1. pyromorphite (Pb5(PO4)3Cl): r²SCANh V/N 15.2 A^3/atom [observed: volume 15.14 Å³/atom (diffraction)]
2. rhombohedral In(OH)3 in R-3: r²SCAN+D4 unit cell dimension a 11.290 Å, lattice constant c 6.838 Å
3. hexagonal La3CuGeSe7 in P63, r2SCAN+rVV10 optimized structure: r²SCAN+rVV10 with independent particles and HSE06's gap, where absorption reaches 1 per μm (remark: by direct transitions alone, 0.36 eV above the indirect gap) calculated optical bandgap (Eg^opt) 2.51 eV [observed: band gap 2.0 eV (hexagonal, approximate value)]
4. chalcopyrite AgFeSe2: PBE+U μ_spin(Fe) 3.35 μ_B
5. rock-salt EuTe in Fm-3m: LAK heat of formation -1.77 eV/atom [observed: formation enthalpy -389.9 kJ/mol, or -2.021 eV/atom (rock-salt, 298 K)]
6. La3S4 in I-43d: revPBE heat of formation -2.09 eV/atom [observed: formation enthalpy -401 kcal/mol (298 K)]
7. orthorhombic LaNi12B6 in Cmc21: r²SCAN+D3 heat of formation -0.41 eV/atom
8. rhombohedral Ni3TeO6 in R3: HSEsol V/N 10.1 A^3/atom [observed: volume 10.34 Å³/atom (diffraction)]
9. β-Mg2Si: PBE0 static dielectric constant ε0 19.7 [observed: static permittivity 20]
10. rhombohedral NaBO2 in R-3c: vdW-DF-cx V/N 11.0 A^3/atom [observed: volume 11.08 Å³/atom (diffraction)]
11. rock-salt RbCl, r2SCAN+rVV10 optimized structure: r²SCANh calculated minimum direct energy gap 6.34 eV [observed: band gap 8.3 eV]
12. skutterudite CoAs3 in Im-3: PBE+D3 (remark: without LO-TO splitting) highest phonon wavenumber at q = 0 (without LO–TO splitting) 328 1/cm